Formula, Symmetry, Case, Theory, Remark, Result, expt.
tetragonal RuBiO3, "P4mm, no. 99", 20 GPa, rev-vdW-DF2, -, volume change -10.08 %, -
monoclinic NiRuSi2, "P21, no. 4", -, SevenNet-l3i5 (machine-learned potential), -, cell volume per atom 12.4 Å³/atom, -
CuAl2-type NiZr2, -, biaxially strained by -1.5% in the (100) plane, r2SCAN, -, electronic DOS in a window of about ±0.2 eV centered on the Fermi energy 0.945 states/eV per atom; elastic strain energy 2.994 meV atom⁻¹; average of the two in-plane principal stresses (tension taken as positive) -1.700 GPa, -
hexagonal Tl3Br2I, "P-6m2, no. 187", -, PBEsol, -, cell volume per atom 36.9 Å³/atom, -
tetragonal Sn2STe, "P4/mmm, no. 123", -, r2SCAN, -, softest optical mode frequency at q = 0 (negative if unstable) -126.7 1/cm, -
Sb2S3 (diantimony trisulfide), -, sheet, PBE+D4, -, CBM depth below vacuum 4.99 eV, -
face-centered cubic cobalt metal, -, -, r2SCAN, -, D_calc 9.049 g/cm3; average nearest-neighbor distance ⟨dNN⟩ 2.482 Å; cell parameter a 3.510 Å; avg. NN distance at the Co site (12 neighbors) 2.482 Å, "density 8.8 g/cm³ (fcc, 298 K), a = 3.537 Å (alpha, fcc)"
wurtzite-derived zinc silicon nitride, -, -1.5% axial strain in the [100] direction, PBE, doubtful, directionally averaged hole effective mass (harmonic mean) 1.223 m₀, -
ZrSe2 (zirconium(IV) selenide), -, sheet, HSE06, -, computed energy band gap 1.06 eV, -
hexagonal-diamond Ge, P63/mmc, -2% biaxial strain in the (0001) plane, Tersoff (force field), -, elastic strain energy 10.83 meV atom⁻¹; average of the two in-plane principal stresses (tension taken as positive) -3.950 GPa, -
tetragonal Cd2SeTe, "P-4m2, no. 115", biaxially strained by +1% in the (001) plane, Stillinger-Weber (force field), -, softest optical mode frequency at q = 0 (negative if unstable) 88.24 1/cm, -
rock-salt scandium(III) nitride, -, biaxially strained by -3% in the (001) plane, PET-OMat-S (machine-learned potential), -, cell volume per atom 11.0 Å³/atom, unstrained ScN (Fm-3m): volume 11.39 Å³/atom (diffraction)
zinc-blende aluminium arsenide, "F-43m, no. 216", -, GW (G0W0 from PBEsol), -, computed energy band gap 2.03 eV, "band gap 2.16 eV (cubic, indirect)"
orthorhombic MoW3S6Se2, "Imm2, no. 44", "biaxially strained by +2% in the (010) plane, cell otherwise fixed", PBE+D3(BJ), -, directionally averaged hole effective mass (harmonic mean) 0.673 m₀; elastic strain energy 11.78 meV atom⁻¹; average of the two in-plane principal stresses (tension taken as positive) 5.196 GPa, -
tetragonal TaCrN2, "P4/mmm, no. 123", -, r2SCAN, -, magnetic moment per atom 0.69 μB per atom, -
orthorhombic Cd4PbSe5, "Imm2, no. 44", "biaxially strained by +1.5% in the (010) plane, cell otherwise fixed", PBE, -, directionally averaged hole effective mass (harmonic mean) 2.111 m₀; average of the two in-plane principal stresses (tension taken as positive) 1.222 GPa, -
trigonal GaIn2N3, "P3m1, no. 156", -, GFN1-xTB (tight binding), -, K0 83 GPa, -
rhombohedral ZnGeN2 (zinc germanium dinitride), "R3m, no. 160", +1% axial strain in the [0001] direction, PBEsol, -, cell volume per atom 11.6 Å³/atom, unstrained ZnGeN2 (Pna21): volume 11.40 Å³/atom (diffraction)
ZrPtSi, Pnma, +2.25% shear strain between [100] and [001], PBE, -, average nearest-neighbor distance ⟨dNN⟩ 2.583 Å; shortest Zr–X distance (X in the first shell) 2.757 Å; first-shell Zr bond distance (max.) 3.536 Å, -
NaH, Fm-3m, -2.25% biaxial strain in the (001) plane, HSE06@PBE, -, computed minimum direct band gap 5.841 eV, -
TiSiC2, P3m1, -1% biaxial strain in the (0001) plane, r2SCAN, -, εs 17.8, -
rhombohedral Al2PAs, "R3m, no. 160", -, MACE-MPA-0 (machine-learned potential), -, softest optical mode frequency at q = 0 (negative if unstable) 95.78 1/cm, -
monoclinic hafnium(IV) oxide, -, biaxially strained by -1.5% in the (001) plane, HSE06@PBE, -, computed energy band gap 5.91 eV, "unstrained HfO2 (monoclinic, P21/c): band gap 6.0 eV (approximate)"
In2GaAl3N6, Cm, -, PBE, doubtful, directionally averaged hole effective mass (harmonic mean) 1.176 m₀, -
Li2TaNbO6, C2, +0.5% uniaxial strain along [001], PBEsol, -, cell volume per atom 12.0 Å³/atom, -
PtCoO2, R-3m, -2.25% biaxial strain in the (0001) plane, PBE, -, εzz (z normal to the (0001) plane) 1.180 %, -
AuCu3Sn4, C2/m, -, rev-vdW-DF2, -, computed energy band gap 0.00 eV, -
WMoSe4, P-6m2, "+2.4% biaxial strain in the (0001) plane, other dimensions held", PET-OMAD-S+D3(BJ) (machine-learned potential), without LO-TO splitting, highest optical phonon frequency at Γ 346 1/cm, -
2H-gallium(III) antimonide, -, in the AlSb lattice, PBE, doubtful, Voigt–Reuss–Hill shear modulus 25.65 GPa; E_VRH 64.48 GPa; second-order elastic constant C11 79.65 GPa; second-order elastic constant C12 33.21 GPa; second-order elastic constant C13 18.19 GPa; second-order elastic constant C33 99.81 GPa, "unstrained GaSb (cubic, F-43m): Young's modulus 76 GPa (298 K); unstrained GaSb (phase not stated): shear modulus 34.2 GPa (isotropic average)"
monoclinic SiGe5N8, "Pm, no. 6", biaxially strained by -1% in the (010) plane, PET-OMAD-S+D3(BJ) (machine-learned potential), -, cell volume per atom 11.7 Å³/atom, -
monoclinic Li4LaCaGe4, "C2/m, no. 12", -, PBE, -, D_calc 4.038 g/cm3; average nearest-neighbor distance ⟨dNN⟩ 2.689 Å; cell parameter a 12.18 Å; unit-cell parameter b 4.240 Å; lattice parameter c 8.436 Å; β (conventional cell) 110.2 °, -
Al6N3PAs2, Cm, -3% uniaxial strain along [001], PBEsol, -, elastic strain energy 5.288 meV atom⁻¹; uniaxial stress (tension positive) -3.647 GPa, -